WNb3 (space group #225) was studied in GGA-PBEsol, where its resistivity at 300 K equals 9.4 μΩ cm.

Within GGA-PBEsol, Zn3CaO4 (space group #221) is found to have a volume of 10.7 Å³/atom.

Within AM05, Ga2AuLa (space group #166) is found to have a density of states within about 0.2 eV of the Fermi level of 0.477 states/eV per atom and a mean Fermi velocity of 5.400 10⁵ m/s.

Ti3PbB (space group Pm-3m) was studied in LAK, where its formation energy equals -0.27 eV/atom.

CuRuHf2 (space group #225) was studied in GGA-PBEsol, where its lowest optical phonon at the zone centre (negative if imaginary) equals 118.8 cm⁻¹.

Within HISS, Ag2ZnSiS4 (space group I-4) (+0.8% uniaxial strain along [110]) is found to have a theoretical band gap of 3.42 eV. In experiments on unstrained Ag2ZnSiS4 (Pc), the optical gap is 3.28 eV (at an unstated temperature, by diffuse reflectance spectroscopy).

Within revTPSS, BiYO2Se (space group #63) (remark: doubtful: it includes the strain energy of another functional's geometry) is found to have an energy of mixing from Bi2O2Se and Y2O2Se in the I4/mmm structure of 11.60 meV/atom.

alpha-germanium nitride (-2.4% uniaxial strain along [11-20]) was studied in r2SCAN+D3(BJ), where its volume equals 12.2 Å³/atom.